Calculated properties

## SnO, 2D form
PBEsol results
E_vac − E_VBM: 5.5 eV

## NbW (Cmmm)
r2SCAN results
bulk modulus B: 244 GPa

## alpha-BiB3O6 (C2), +2.25% (100) biaxial strain
PBE results
remark: doubtful
unit cell dimension b: 5.702 Å
measured: BiB3O6 (C2): a = 7.12, b = 4.995, c = 6.508 Å (four-circle X-ray diffraction, on the paper's own axes)

## δ2-MoN, [11-20]–[0001] shear strain: +6.75%
WC results
DOS near EF (about ±0.2 eV): 0.482 states/eV per atom
average electron speed at the Fermi level: 6.580 10⁵ m/s